With DFT (r2SCAN), we obtain for AlGa2InO6 (R3) an average volume per atom of 10.1 Å3/atom.
Calculations on CoMo2 (Fm-3m) with PET-OMat-S (machine-learned potential) yield an average volume per atom of 15.7 Å3/atom.
With MACE-MPA-0 (machine-learned potential), we obtain for Nb2LiKO6 (R3) (-3% biaxial strain parallel to (0001)) an average volume per atom of 14.8 Å3/atom.
Calculations on Al3SbAs2 (P3m1) with DFT (r2SCAN) yield an average volume per atom of 25.0 Å3/atom.
With DFT (PBE), we obtain for Ni6FeMn (P4/mmm) an average volume per atom of 11.4 Å3/atom.
With PET-OMat-S (machine-learned potential), we obtain for BiMnK (P4/nmm) an average volume per atom of 32.9 Å3/atom.
Calculations on Ni2MnGe2 (Cmcm) (-3% biaxial strain parallel to (100)) with PET-MAD-S 1.6 (machine-learned potential) yield an average volume per atom of 13.2 Å3/atom.
With DFT (PBE), we obtain for PdSe (P63/mmc) (under uniaxial strain of +1% in the [0001] direction) an average volume per atom of 18.8 Å3/atom. Experimentally, unstrained PdSe (P42/mbc) has a volume of 19.50 Å³/atom (153 K, diffraction).
With r2SCAN+D3(BJ), we obtain for AlB2N3 (R32) an average volume per atom of 10.6 Å3/atom.
With PET-OMAD-S (machine-learned potential), we obtain for Al4PtCuCo2 (P1) an average volume per atom of 12.7 Å3/atom.
With MACE-MPA-0 (machine-learned potential), we obtain for TiC (P63/mmc) an average volume per atom of 12.1 Å3/atom. In experiments on TiC (Fm-3m), the volume is 10.13 Å³/atom (diffraction).
Calculations on Ti2CN (P4/mmm) (+2% uniaxial strain along [100]) with DFT (PBEsol) yield an average volume per atom of 9.7 Å3/atom.